Computed values

Within PBE0, AgAuF4 (I4/mcm, tetragonal) is found to have an average volume per atom of 16 Å³/atom. Experimentally, AgAuF4 (I4/mcm) has a volume of 15.12 Å³/atom (diffraction).
Within r²SCAN+U, Fe2O5Ti (Cmcm, orthorhombic) is found to have an average volume per atom of 11 Å³/atom. Experiment gives it a volume of 11.32 Å³/atom (diffraction).
Within DFT-r2SCAN, Sr3Mo2O9 (R-3c) is found to have an average volume per atom of 13 Å³/atom.
LaSbTe (P4/nmm, tetragonal) was studied in DFT (LDA), where its average volume per atom equals 29 Å³/atom.
Within DFT-r2SCAN, BiLa3Te2 (P-3m1, trigonal) is found to have an average volume per atom of 35 Å³/atom.
Within DFT-r2SCAN, MnPt5 (P4/mmm, tetragonal) is found to have an average volume per atom of 15 Å³/atom.
InKTe2 (I4/mcm, tetragonal) was studied in DFT-r2SCAN, where its average volume per atom equals 35 Å³/atom. Measurements on InKTe2 (I4/mcm) find a volume of 33.53 Å³/atom (diffraction).
Within DFT-HSE06, CdZn3S4 (P-43m) is found to have an average volume per atom of 21 Å³/atom.
Co3ScTi2 (P4/mmm, tetragonal) was studied in r²SCAN+rVV10, where its average volume per atom equals 14 Å³/atom.
Within DFT-r2SCAN, Y2Fe2Co15 (R-3m) is found to have an average volume per atom of 13 Å³/atom.
ScB3O6 (C2) was studied in DFT-HSE06, where its average volume per atom equals 12 Å³/atom.
AgF4NaO4V2 (P2/c, monoclinic) was studied in DFT-r2SCAN, where its average volume per atom equals 12 Å³/atom. Experiment gives it a volume of 12.42 Å³/atom (100 K, diffraction).
Pb5Se6 (C2/m, monoclinic) was studied in r²SCAN+rVV10, where its average volume per atom equals 29 Å³/atom.
Cu2RbS4V (Ama2, orthorhombic) was studied in DFT-r2SCAN, where its average volume per atom equals 23 Å³/atom. Measurements on Cu2RbS4V (Ama2) find a volume of 22.71 Å³/atom (293 K, diffraction).
S3SeSi4 (P-1, triclinic) was studied in r²SCAN+rVV10, where its average volume per atom equals 20 Å³/atom.
σ-Nb2Pt was studied in DFT-r2SCAN, where its average volume per atom equals 17 Å³/atom.
CaSeTeZn (R3m, rhombohedral) was studied in r²SCAN+rVV10, where its average volume per atom equals 32 Å³/atom.
Fe13Rh3 (P4/mmm, tetragonal) was studied in DFT-r2SCAN, where its average volume per atom equals 12 Å³/atom.
Se3SiTl2 (P-1, triclinic) was studied in r²SCAN+rVV10, where its average volume per atom equals 29 Å³/atom.
Within DFT-r2SCAN, CoSiTa (Pnma, orthorhombic) is found to have an average volume per atom of 13 Å³/atom.
Within DFT-HSE06, AlN2Y (Pmc21, orthorhombic) is found to have an average volume per atom of 14 Å³/atom.
Within DFT-r2SCAN, La6Si2Zn (P-62m, hexagonal) is found to have an average volume per atom of 29 Å³/atom.
Within r²SCAN+U, HfO6V2 (Pbcn, orthorhombic) is found to have an average volume per atom of 10 Å³/atom.
Within r²SCAN+rVV10, Be2Se3Zn (Cc, monoclinic) is found to have an average volume per atom of 19 Å³/atom.
HfPt3 (Pmmn) was studied in DFT-r2SCAN, where its average volume per atom equals 16 Å³/atom. When HfPt3 (P63/mmc) is measured, the volume is 15.83 Å³/atom (diffraction).
Within DFT-HSE06, Al3CaLaO7 (P21, monoclinic) is found to have an average volume per atom of 13 Å³/atom.
Na4Ni5O10 (P-1) was studied in r²SCAN+U, where its average volume per atom equals 10 Å³/atom.
Ca3GeN3 (R-3, rhombohedral) was studied in DFT-r2SCAN, where its average volume per atom equals 16 Å³/atom.
HfSe6Ta2 (C2/m, monoclinic) was studied in DFT-r2SCAN, where its average volume per atom equals 24 Å³/atom.
Within DFT-r2SCAN, Au7Cs4Sn2 (R-3m, rhombohedral) is found to have an average volume per atom of 32 Å³/atom. Experimentally, Au7Cs4Sn2 (R-3m) has a volume of 30.41 Å³/atom (diffraction).
Within DFT-r2SCAN, Cu3AsS4 (P-43m) is found to have an average volume per atom of 18 Å³/atom. As measured, Cu3AsS4 (Pmn21) has a volume of 18.37 Å³/atom (diffraction).
Al4Fe7Ga (P-3m1, trigonal) was studied in DFT-r2SCAN, where its average volume per atom equals 13 Å³/atom.